{"formula": "fluorite europium(II) fluoride", "xc": "DFT-r2SCAN", "enthalpy of formation [eV/atom]": -4.09, "experiment": "formation enthalpy -1188 kJ/mol (298 K, Knudsen effusion with gas dissociation energy)"}
{"formula": "Sc₅Pt₂", "sg": "C2/c, monoclinic", "xc": "DFT-r2SCAN", "enthalpy of formation [eV/atom]": -0.86}
{"formula": "Mg₂Ni₃Zn", "sg": "P6₃/mmc, hexagonal", "xc": "DFT-r2SCAN", "enthalpy of formation [eV/atom]": -0.21}
{"formula": "RbAg2Te2", "sg": "I4/mmm", "xc": "r2SCAN+rVV10", "enthalpy of formation [eV/atom]": -0.48}
{"formula": "CuPtF₆", "sg": "P-1, triclinic", "xc": "DFT-HSE06", "enthalpy of formation [eV/atom]": -1.60}
{"formula": "AuSb", "sg": "P6₃/mmc, hexagonal", "xc": "DFT-r2SCAN", "enthalpy of formation [eV/atom]": 0.02}
{"formula": "Ag₂CdGeS₄", "sg": "Pmn2₁, orthorhombic", "xc": "DFT-r2SCAN", "enthalpy of formation [eV/atom]": -0.45}
{"formula": "ScCoSn", "sg": "Pnma", "xc": "DFT-r2SCAN", "enthalpy of formation [eV/atom]": -0.45}
{"formula": "CsNd₃Se₄", "sg": "P6₃/mmc, hexagonal", "xc": "r2SCAN+rVV10", "enthalpy of formation [eV/atom]": -2.08}
{"formula": "ZrTiTe4", "sg": "P2/m", "xc": "r2SCAN+rVV10", "enthalpy of formation [eV/atom]": -0.93}
{"formula": "Ag₃AsSe₄", "sg": "P2₁, monoclinic", "case": "no spin", "xc": "r2SCAN+rVV10", "enthalpy of formation [eV/atom]": -0.09}
{"formula": "AgScS₂", "sg": "R3m, rhombohedral", "xc": "DFT-r2SCAN", "enthalpy of formation [eV/atom]": -1.43}
{"formula": "calcium metavanadate", "sg": "C2/m, monoclinic", "xc": "r2SCANh", "enthalpy of formation [eV/atom]": -2.83, "experiment": "formation enthalpy -2329.3 kJ/mol (single crystal, 298 K)"}
{"formula": "Hf₄ZnN₂", "sg": "Cmcm, orthorhombic", "xc": "DFT-r2SCAN", "enthalpy of formation [eV/atom]": -1.26}
{"formula": "CuIn₂PS₂", "sg": "I-4m2, tetragonal", "xc": "rev-vdW-DF2", "enthalpy of formation [eV/atom]": -0.40}
{"formula": "Ac₂Cu", "sg": "C2/m, monoclinic", "xc": "r2SCAN+rVV10", "enthalpy of formation [eV/atom]": -0.06}